Calculated properties

Co₄N (tetracobalt nitride) (#221) (-2% uniaxial strain along [111]) was studied in PET-OMat-S (machine-learned potential) (remark: without LO-TO splitting), where its highest zone-center phonon frequency equals 634 cm⁻¹.
Within r2SCAN, Ti₆O (#162) (+3.6% uniaxial strain along [0001], other dimensions held) is found to have a mean distance to the nearest neighbour of 2.111 Å, a shortest distance from O to its first shell of neighbours of 2.111 Å and a longest distance from O to its first shell of neighbours of 2.111 Å.
ordered GaAs₀.₈Sb₀.₂ (#119) was studied in PET-MAD-S 1.6 (machine-learned potential), where its volume equals 24.0 Å³ per atom.
zincblende magnesium selenide (#216) (+0.75% biaxial strain in the (111) plane) was studied in PBEsol+D3 (remark: without LO-TO splitting), where its highest zone-center phonon frequency equals 287 cm⁻¹.
Within r2SCAN, ZrCr2Mn (F-43m) (remark: doubtful: a missing or small moment may come from starting with too little spin, or none) is found to have a formation energy of 0.42 eV per atom.
Within PET-OMat-S (machine-learned potential), SrMg₂PtZn (#107) is found to have a formation energy of -0.51 eV per atom.
Cu₂AgZn (#123) was studied in PBEsol, where its density of states within about 0.2 eV of the Fermi level equals 0.279 states/eV per atom, its mean Fermi velocity equals 10.43 10⁵ m/s, its Drude plasma energy (mean over directions) equals 8.740 eV, its Drude plasma energy (along c) equals 8.341 eV and its resistivity times mean free path, ρλ (along c) equals 8.652 10⁻¹⁶ Ω m².
La₃Ge (#221) (on the lattice of La3Sn) was studied in WC (remark: doubtful), where its mean Fermi velocity equals 3.341 10⁵ m/s.
Ta2ZrGe6 (C222) was studied in HSE06, where its volume equals 16.5 Å³ per atom.
Within HLE17, LiTaIrAl (#216) (remark: doubtful: the gap is so narrow that the bands may be inverted) is found to have a hole mass (harmonic mean over directions) of 0.252 m_e.
ordered Mg₀.₂Zn₀.₈Se₀.₆Te₀.₄ (#160) (+1% biaxial strain in the (0001) plane) was studied in RS-DDH+SOC, where its calculated smallest direct gap equals 1.345 eV.
Within HSE06, Cu2GaAlSe2S2 (P1) is found to have a density of 4.545 g/cm³, a mean distance to the nearest neighbour of 2.318 Å, a lattice constant a of 5.498 Å, a lattice constant b of 5.500 Å, a lattice constant c of 6.615 Å and a mean distance from Se to its 4 nearest neighbours of 2.430 Å.
Cs₂SbOCl₅ (#107) was studied in DSH, where its calculated smallest direct gap equals 5.099 eV.
Within HSE06, Sn₂Pb₃Si₃ (#38) is found to have a density of states within about 0.4 eV of the Fermi level of 0.118 states/eV per atom.
Within HSE06, chalcopyrite zinc germanium nitride is found to have a volume of 11.3 Å³ per atom. In experiments on ZnGeN2 (Pna21), the volume is 11.40 Å³/atom (diffraction).
Within PET-OMAD-S (machine-learned potential), Ta₂NbWRu₂ (#65) is found to have a bulk modulus of 244 GPa.